formula	symmetry	case	theory	remark	result	observed
MgIr2Ga	Fm-3m	-	HSE06 hybrid DFT	-	calculated band gap 0.00 eV	-
Sr₂RuBO₆	Fm3̄m	-	HSE06 hybrid DFT	not the ground state	formation energy -1.74 eV/atom	-
CsRb₂YI₆	R3	-	GW (G0W0@HSE06)	-	calculated smallest direct gap 6.166 eV	-
ZrMoS₄	Pmmn	uniaxial strain ∥ [100]: +2.4%	r²SCAN+D3(BJ)	-	longest distance from Mo to its first shell of neighbours 2.438 Å; mean transverse strain -0.741 %	-
MgTiPdIn	P4mm	-	vdW-DF	doubtful	mean Fermi velocity 2.735 10⁵ m/s	-
Ga₂PN	P4/mmm	-2.4% biaxial strain parallel to (001)	HSE06 hybrid DFT	-	calculated band gap 0.00 eV	-
In₄AlN₅	Imm2	-	DFT (PBEsol)	-	volume 14.3 Å³/atom	-
HfMnGe	P6̄2m	-	vdW-DF-cx	doubtful: it includes the strain energy of another functional's geometry	formation energy -0.51 eV/atom	-
CsAuZnTeSe	C2/m	-	HSE06 hybrid DFT	-	formation energy -0.79 eV/atom	-
HfCo₅	Cmmm	-	PBEsol+SOC	-	density of states within about 0.2 eV of the Fermi level 0.926 states/eV per atom; largest spin moment on one atom 1.383 μB; largest orbital moment on one atom, in size 0.064 μB	-
La₂CdPbO₄Br₂	Amm2	-	DFT (PBEsol)	doubtful	hole mass (harmonic mean over directions) 1.731 m_e	-
delafossite AgInO₂	R3̄m	uniaxial strain ∥ [11̄00]: +2.4%	DFT (PBEsol)	without LO-TO splitting	highest zone-center phonon 596 cm-1	unstrained AgInO2 (3-layer polytype, R-3m): highest zone-centre phonon 614 cm⁻¹ (powder, Raman)